crystal, symmetry, case, lab value, method, result
CsBe2(BO3)F2, R32, -, -, r2SCAN meta-GGA, ρ 3.36 g cm⁻³; decomposition energy (negative if stable) -27 meV/atom; energy of cohesion 5.79 eV atom⁻¹
rhombohedral Sr6Sb3Cl, "R-3c, rhombohedral", -, -, r2SCAN+rVV10, ρ 4.30 g cm⁻³; energy of cohesion 3.55 eV atom⁻¹; total density of states (TDOS) at EF 0.008 per eV per atom
orthorhombic technetium bromide TcBr3, "Fddd, orthorhombic", -, "TcBr3 (Pmmn): volume = 26.39 Å³/atom (149 K, diffraction)", r2SCAN+rVV10, atomic volume 26 Å³/atom
ScMgH4, P4/mmm, -, -, r2SCAN meta-GGA, ρ 2.29 g cm⁻³; decomposition energy (negative if stable) 55 meV/atom; energy of cohesion 2.97 eV atom⁻¹; total density of states (TDOS) at EF 0.19 per eV per atom
Sr2PdH4, R3m, -, -, r2SCAN+rVV10, formation energy per atom -0.5 eV atom⁻¹
orthorhombic Ti2N2ICl, "Pmmn, orthorhombic", -, -, r2SCAN meta-GGA, ρ 4.07 g cm⁻³; decomposition energy (negative if stable) 17 meV/atom; total density of states (TDOS) at EF 0.016 per eV per atom
RaPtO3, C2/m, -, -, vdW-DF3-opt2, formation energy per atom -1.7 eV atom⁻¹
orthorhombic CsSnBr3, Pnma, -, -, DFT (PBE), ρ 4.04 g cm⁻³; decomposition energy (negative if stable) -23 meV/atom; energy of cohesion 2.85 eV atom⁻¹
tetragonal Ba4P2S, "I-42d, tetragonal", -, -, r2SCAN+rVV10, net magnetization 0.0 μB/atom
monoclinic Tl3Mn2As2F13, "C2/m, monoclinic", -, -, r2SCAN+U, net magnetization 0.0 μB/atom
hexagonal rubidium chromium telluride RbCrTe3, "P63/mmc, hexagonal", -, -, DFT (PBE), atomic volume 34 Å³/atom
ScZrMnNi3, R3m, -, -, r2SCAN meta-GGA, formation energy per atom -0.4 eV atom⁻¹
Ba2GaO3Cl, P4/nmm, -, -, r2SCAN+rVV10, O p-orbital contribution to the top of the valence band 94 %
Ba2(OH)4·3H2O, Pm, -, -, HSE06 hybrid DFT, theoretical band gap Eg 6.2 eV
trigonal potassium nickel cobalt fluoride K2Ni2CoF9, "P3m1, trigonal", element: Co, -, r2SCAN+U+V (U and V by linear response), maximum local magnetic moment (r2SCAN+U+V) 3.15 μB
rhombohedral KNaSeF6, "R3, rhombohedral", -, -, r2SCAN meta-GGA, theoretical band gap Eg 4.8 eV